When In3AlGa2N6 [P31m] is calculated with PET-OMat-S (machine-learned potential), the V/N is 13.7 Å³ per atom.

When Mo₃WSe₂Te₆ [Pm] (+0.5% biaxial strain in the (001) plane) is calculated with rev-vdW-DF2, the V/N is 24.4 Å³ per atom.

When PdCo [R3̄m] (+1.5% uniaxial strain along [0001]) is calculated with MEAM (force field), the V/N is 13.2 Å³ per atom.

When AlGa₃In₃As₇ [R3m] is calculated with PET-MAD-S 1.6+D3(BJ) (machine-learned potential), the V/N is 24.8 Å³ per atom.

When LaFe2Ge2 [I4/mmm] is calculated with PET-OMat-S (machine-learned potential), the V/N is 17.5 Å³ per atom.

When BiSbO₄ [Cmmm] is calculated with DFT (LDA), the V/N is 14.2 Å³ per atom. When BiSbO4 (C2/c) is measured, the volume is 12.86 Å³/atom (293 K, diffraction).

When InScN₂ [P3m1] (at 5 GPa) is calculated with PET-OMat-S (machine-learned potential), the V/N is 14.7 Å³ per atom.

We ran DFT-PBEsol on MoW₃O₁₂ [I4mm] (-0.75% biaxial strain in the (100) plane) and found that its V/N is 13.7 Å³ per atom.